Within PBEsol, RhCo6Pd in P-6m2, hexagonal is found to have an atomic volume of 11.4 A^3/atom.
Within HSE06, K2CaPbBr6 in Fm-3m, cubic is found to have an atomic volume of 39.5 A^3/atom.
Within HSE06, Sr2BiTaO6 in Fm-3m is found to have an atomic volume of 15.4 A^3/atom.
Within SCAN+rVV10, Al3BP4 in Amm2, orthorhombic is found to have an atomic volume of 18.1 A^3/atom.
Within r²SCAN, Hf2Ni3CuGa2 in P3m1, trigonal (under uniaxial strain of +1.5% in the [0001] direction) is found to have an atomic volume of 14.4 A^3/atom.
NbV2P in Cmcm (-2% biaxial strain in the (001) plane) was studied in PET-OMat-S (machine-learned potential), where its atomic volume equals 13.9 A^3/atom.
Al3B3Sb4As2 in P3m1, trigonal was studied in MS2, where its atomic volume equals 21.6 A^3/atom.
Within PET-MAD-S 1.6 (machine-learned potential), Ge5S2SeTe2 in I4mm, tetragonal is found to have an atomic volume of 24.0 A^3/atom.
Cu2Sn3Pb in Pn-3m, cubic was studied in PBEsol, where its atomic volume equals 22.4 A^3/atom.
Within LDA, CsHfBr3 in P63/mmc is found to have an atomic volume of 29.0 A^3/atom.
Within PET-MAD-S 1.6 (machine-learned potential), cubic PbTiO3 is found to have an atomic volume of 12.2 A^3/atom. When PbTiO3 (P4mm) is measured, the volume is 12.66 Å³/atom (90 K, diffraction).
Within SevenNet-0 (machine-learned potential), Ti4FeAu3 in P4/mmm, tetragonal ((110) plane strained biaxially by +1.5%) is found to have an atomic volume of 16.2 A^3/atom.
Within r2SCAN+rVV10, HfNiCuAl in P-3m1, trigonal is found to have an atomic volume of 14.5 A^3/atom.
Al4NP2As in Pmm2, orthorhombic was studied in GFN1-xTB (tight binding), where its atomic volume equals 18.9 A^3/atom.
YMn2Ga2 in P4/nmm, tetragonal was studied in PBEsol, where its atomic volume equals 17.2 A^3/atom.
Within rev-vdW-DF2, ZrSnSSe3 in Cm, monoclinic is found to have an atomic volume of 25.4 A^3/atom.
Within HSE06, CsYHgSe3 in Cmcm, orthorhombic is found to have an atomic volume of 32.2 A^3/atom. As measured, CsYHgSe3 (Cmcm) has a volume of 30.65 Å³/atom (153 K, diffraction).
Co5Al6 in Immm, orthorhombic (under uniaxial strain of +0.8% in the [100] direction) was studied in HSE12s, where its atomic volume equals 11.9 A^3/atom.
Within r²SCAN, InGaO3 in P61, hexagonal (under uniaxial strain of -3% in the [0001] direction) is found to have an atomic volume of 15.8 A^3/atom. As measured, unstrained InGaO3 (P63/mmc) has a volume of 11.42 Å³/atom (diffraction).
V2GaS4 in Fd-3m, cubic was studied in PBEsol (remark: not the ground state), where its atomic volume equals 17.7 A^3/atom.
Co2NiAl5 in I4mm (+1.2% uniaxial strain along [100]) was studied in r²SCAN, where its atomic volume equals 12.3 A^3/atom.
Co5Ga4Al in P4/mmm (-1.5% uniaxial strain along [110]) was studied in PBEsol, where its atomic volume equals 11.4 A^3/atom.
InSe in I4/mmm, tetragonal ((110) plane strained biaxially by -3%) was studied in PBEsol, where its atomic volume equals 23.2 A^3/atom.
C16H4I4Sb4 in P-1, triclinic (external pressure of 1.5 GPa) was studied in rVV10, where its atomic volume equals 17.3 A^3/atom.